| crystal | space group | system | functional | volume [Å³/atom] | observed |
|---|---|---|---|---|---|
| trigonal Al1 F4 Ga3 S4 | P3m1 | - | DFT-LDA | 18.0 | - |
| tetragonal Ba1 Co1 Mn1 P2 | I-4m2 | - | DFT (PBEsol) | 17.3 | - |
| rhombohedral In5 N3 P2 | R-3m | - | DFT (PBEsol) | 15.5 | - |
| tetragonal Al3 Cu1 Ti1 | I4mm | - | DFT (PBEsol) | 14.7 | - |
| hexagonal Mo2 Ni1 Ru3 | P-6m2 | - | GAM | 14.1 | - |
| cubic Al1 Cu4 Zr1 | F-43m | - | DFT-LDA | 13.2 | - |
| monoclinic Co2 Ir1 La1 | C2/m | - | optPBE-vdW | 18.9 | - |
| ZnGa2S4 | C2/m | - | rVV10 | 21.0 | - |
| trigonal Al1 As3 Ga3 Sb1 | P3m1 | - | optB88-vdW | 25.5 | - |
| monoclinic Br1 K1 O2 Se1 | P21/m | - | DFT-LDA | 21.7 | - |
| Ba2SrSO6 | Fm-3m | at 4.5 GPa | DFT-LDA | 12.8 | - |
| alpha-titanium | - | - | EAM (force field) | 17.9 | volume 17.64 Å³/atom (diffraction) |
| La2InGa3Al4 | Amm2 | -0.8% uniaxial strain along [001] | HSE06 hybrid DFT | 21.3 | - |
| trigonal C4 Mo1 Si2 W1 | P3m1 | - | HSE06 hybrid DFT | 11.4 | - |
| monoclinic Br1 Cl3 Cs1 In1 Rb2 | Pm | - | r²SCAN+rVV10 | 37.1 | - |
| L10 VPt | - | -2% uniaxial strain along [001] | DFT (PBEsol) | 13.7 | unstrained VPt (P4/mmm): volume 14.08 Å³/atom (diffraction) |
| Hf2Mn3Ga | R-3m | - | DFT-LDA | 13.6 | - |
| TiRuAl2 | F-43m | - | SCAN | 14.3 | - |
| tetragonal Ag1 Al1 Ni2 O4 | I-42m | - | r2SCAN meta-GGA | 11.6 | - |
| GaAl4As2P3 | I-4m2 | - | r2SCAN meta-GGA | 21.4 | - |
| KAgZrF6 | P312 | at 20 GPa | HSE12+SOC | 12.9 | - |
| MgLa2GeO6 | R-3 | at 5 GPa | DFT-LDA | 11.1 | - |
| cubic Ca1 Zn2 | Fd-3m | - | PET-MAD-S 1.6 (machine-learned potential) | 19.7 | - |
| RbScTe2 | R-3m | - | DFT (PBEsol) | 32.8 | - |